Calculated properties

crystal	symmetry	functional	remark	average volume per atom [Å^3/atom]	experiment
orthorhombic CoPd5Cu6Sn4	Fmmm, orthorhombic	HSE	doubtful	15.1	-
tetragonal Mg5Zn4Al4	I4/m, tetragonal	r²SCAN	-	18.1	-
Ca2Pt2SiGe	P21	BEEF-vdW	-	22.6	-
hcp Li	P63/mmc	GGA-PBEsol	-	20.2	volume 21.34 Å³/atom (78 K, diffraction)
triclinic Ni10SiGe	P-1, triclinic	SevenNet-l3i5 (machine-learned potential)	-	11.0	-
InAl2P2Sb	Imm2	HSE	-	24.8	-
orthorhombic YLuInSc3Pd6	Imm2, orthorhombic	PET-MAD-S 1.6 (machine-learned potential)	-	18.8	-
orthorhombic Nb5Co6Pt	Immm, orthorhombic	SevenNet-0 (machine-learned potential)	doubtful: it relaxed to a cell whose proportions differ from the given one's by over 8%	14.4	-
hexagonal Nb2RhAl3	P6_3/mmc, hexagonal	SCAN	-	15.2	-
Zr3NiO	Cmcm	GGA-PBEsol	-	15.6	-
monoclinic RhClI2	C2/m, monoclinic	PET-MAD-S 1.6+D3(BJ) (machine-learned potential)	-	29.2	-
Pd2NiTe2	Ibam	r²SCAN+rVV10	-	18.3	-
triclinic B5P2AsSb2	P1, triclinic	r²SCAN	-	14.4	-
orthorhombic NbNi2	Cmcm, orthorhombic	MACE-MPA-0 (machine-learned potential)	-	13.4	-
Hf4RuZn3	P4/mmm	GGA-PBEsol	-	17.1	-
hexagonal Mg6La2Ge3	P-62m, hexagonal	r²SCAN	-	23.5	-